First-principles data

compound	space group	method	incompressibility [GPa]	measured
antifluorite magnesium germanide	-	DFT (r2SCAN)	57	bulk modulus 54.6 GPa (single crystal, from measured single-crystal elastic constants)
Ga2AlNP2	I-4m2	PET-OMAD-S+D3(BJ) (machine-learned potential)	109	-
CaY2Al9	R-3m	SevenNet-l3i5 (machine-learned potential)	67	-
Al3BP4	P-4m2	DFT (r2SCAN)	102	-
Ga2BAs3	P3m1	PET-OMAD-S (machine-learned potential)	80	-
Mg2CoZn2Hg	C2/m	PET-OMat-S (machine-learned potential)	76	-
RuMo3C2N2	P-3m1	MACE-MPA-0 (machine-learned potential)	354	-
MoAgNi2	I-4m2	DFT (PBEsol)	220	-
CdRuF6	R-3	SevenNet-l3i5 (machine-learned potential)	18	-
Pd5PtAg2	P2/m	DFT (PBEsol)	190	-
Hg2Zn2TeS3	Cm	SevenNet-0 (machine-learned potential)	48	-
Mg2Hf2Ti	I4/mmm	MACE-MPA-0 (machine-learned potential)	66	-
RbMgZnBO3Br2	R3	DFT (PBEsol)	32	-
KScGeBr3Cl3	P1	PET-MAD-S 1.6 (machine-learned potential)	15	-
BaSrAg2P2	P-3m1	PBEsol+SOC	61	-
NbWV2Si4	Pmm2	DFT (PBEsol)	191	-
ZrNb2Mn	Immm	MACE-MPA-0 (machine-learned potential)	145	-
Co2ZrGe2	I4/mmm	HSE03	181	-
CdCu2GeTeSe3	Cm	PET-OMat-S+D3(BJ) (machine-learned potential)	60	-
Zr3Au2In	P4/mmm	DFT (PBEsol)	127	-
Mg5STe4	I-4m2	DFT (r2SCAN)	41	-
LiCdIrH6	F-43m	PET-MAD-S 1.6 (machine-learned potential)	69	-
Mg2Hg5Te7	R3m	PET-OMat-S (machine-learned potential)	33	-
NaTlS	P3m1	PET-OMat-S (machine-learned potential)	8	-